r2SCAN meta-GGA gives Rb6Te2O9 (C2/c, monoclinic) a theoretical least direct gap of 1.56 eV.
HSE06 hybrid DFT predicts that ZrTaS3 (P6322) has a theoretical least direct gap of 0.42 eV.
HSE06 hybrid DFT gives lanthanum magnesium beryllium oxide (La2MgBe2O6) (R-3m, rhombohedral) a theoretical least direct gap of 4.82 eV.
HSE06 hybrid DFT gives Th2N2Se (P-3m1) a theoretical least direct gap of 2.47 eV, a density of 9.44 g/cm³ and an energy above competing phases of -312 meV/atom. Measurements on Th2N2Se (P-3m1) find a density of 9.43 g/cm³ (Ce2O2S type, X-ray density, X-ray diffraction).
HSE06 hybrid DFT gives Zn2SrOS2 (Pmn2_1, orthorhombic) a theoretical least direct gap of 3.51 eV and a density of 4.14 g/cm³.
r2SCAN meta-GGA predicts that K2LiAlH6 (P63mc) has a theoretical least direct gap of 3.56 eV.
HSEsol gives RaBaTi2Se6 (Pmn21) a theoretical least direct gap of 0.23 eV, a density of 6.05 g/cm³ and an energy above competing phases of -7 meV/atom.
DFT (PBE) gives Ta2LuO5N (C2, monoclinic) a theoretical least direct gap of 2.51 eV.
HSE06 hybrid DFT gives PdS2Br6 (P-1, triclinic) a theoretical least direct gap of 2.48 eV.
HSE06 hybrid DFT gives Rb6O2Br4 (R-3c, rhombohedral) a theoretical least direct gap of 2.33 eV.
HSE06 hybrid DFT gives ordered K0.5Na2.5Bi (R3m, rhombohedral) a theoretical least direct gap of 0.14 eV.
r2SCAN meta-GGA gives cesium manganese bromide (Cs2MnBr5) (P4/mmm, tetragonal) a theoretical least direct gap of 0.90 eV.
HSE06 hybrid DFT predicts that C3N (R-3m) has a theoretical least direct gap of 2.07 eV.
HSE06 hybrid DFT gives double perovskite barium indium niobate a theoretical least direct gap of 5.25 eV, a density of 6.76 g/cm³ and an energy above competing phases of -58 meV/atom.
r2SCAN+U gives potassium peroxochromate (I-42m, tetragonal) a theoretical least direct gap of 2.46 eV.
HSE06 hybrid DFT predicts that K2LaBiTe4 (P2/m) has a theoretical least direct gap of 2.20 eV, a density of 5.08 g/cm³ and an energy above competing phases of 8 meV/atom.
DFT (PBEsol) predicts that tetragonal lithium metaborate has a theoretical least direct gap of 7.30 eV. Experiment gives LiBO2 (P21/c) an optical gap of 7.56 eV (vacuum-UV transmission cutoff).
PBE0 gives strontium fluoride (P4/nmm, tetragonal) a theoretical least direct gap of 9.52 eV, a density of 4.55 g/cm³ and an energy above competing phases of 97 meV/atom. Experimentally, SrF2 (Fm-3m) has a density of 4.24 g/cm³ (293 K).
HSE06 hybrid DFT gives ordered Ba0.25Sr0.75S (I4/mmm, tetragonal) a theoretical least direct gap of 3.34 eV.
HSE06 hybrid DFT predicts that KHCl2 (P6_3/mmc, hexagonal) has a theoretical least direct gap of 6.33 eV.
HSE06 hybrid DFT gives thallium lutetium magnesium oxide (TlLuMg2O5) (P6_3/mmc, hexagonal) a theoretical least direct gap of 2.25 eV.
HSE06 hybrid DFT predicts that Ba2MgB2O6 (R-3m, rhombohedral) has a theoretical least direct gap of 6.75 eV.
DFT (PBE) gives KB5C (Ima2) a theoretical least direct gap of 1.34 eV.
HSE06 hybrid DFT predicts that cesium indium bromide (CsInBr3) (P-3m1, trigonal) has a theoretical least direct gap of 3.48 eV.
HSE06 hybrid DFT gives lutetium nickel oxide (Lu4Ni3O9) (C2/m, monoclinic) a theoretical least direct gap of 3.58 eV.
r2SCAN meta-GGA gives sodium yttrium carbonate (P-6c2, hexagonal) a theoretical least direct gap of 4.98 eV.
r2SCAN+U predicts that cesium nickel cobalt oxide (Cs2NiCoO4) (Cmc2_1, orthorhombic) has a theoretical least direct gap of 1.80 eV.
HSE06 hybrid DFT gives Tl2SbAsO6 (P-31c, trigonal) a theoretical least direct gap of 3.55 eV.
HSE06 hybrid DFT gives sodium vanadium nitride (NaVN2) (Cmce, orthorhombic) a theoretical least direct gap of 2.01 eV.
HSE06 hybrid DFT gives lithium calcium zinc arsenide (Li2Ca3Zn2As4) (P-3m1, trigonal) a theoretical least direct gap of 0.97 eV.
r2SCAN meta-GGA gives SbBO4 (I4_1/amd, tetragonal) a theoretical least direct gap of 2.43 eV.
HSE06 hybrid DFT gives Y2SiCl2 (R-3m) a theoretical least direct gap of 0.86 eV.